DFT results

Ga3Se2S, sheet | HSE06@PBE | calculated min. direct gap: 2.850 eV
cubic perovskite ScLaO3 [Pm-3m], on the lattice of ScInO3 | PBEsol | calculated min. direct gap: 2.731 eV [lab value: unstrained ScLaO3 (Pnma): band gap = 6.0 eV (onset of optical conductivity)]
MgZn7S8 [Pm] | PBE | calculated min. direct gap: 2.307 eV
Ba2SrTi3O9 [Cm], biaxially strained by -0.5% in the (001) plane | PBEsol | calculated min. direct gap: 2.321 eV
AlB6N7 [Fmm2] | r²SCAN | calculated min. direct gap: 4.221 eV
CsKHfF6 [P3m1], biaxially strained by -2.4% in the (0001) plane | HSE06@PBE | calculated min. direct gap: 9.610 eV
Ba6GeN2Te [P-6m2], biaxially strained by +1% in the (0001) plane | PBE | calculated min. direct gap: 0.359 eV
MgO [P42/mnm], +2% uniaxial strain along [001], other dimensions held | PBE | calculated min. direct gap: 3.280 eV [lab value: unstrained MgO (rocksalt, Fm-3m): band gap = 7.5 eV (direct)]
HfSSe [P2/m] | GW (G₀W₀@LDA) | calculated min. direct gap: 1.199 eV
Ga5PAs3Sb [Cm] | LAK | calculated min. direct gap: 1.174 eV
Ge2ZrTiO6 [Pmm2], under an applied pressure of 6 GPa | rVV10 | calculated min. direct gap: 2.107 eV
Cu3TeS3Cl [R3m] | B3PW91 | calculated min. direct gap: 1.951 eV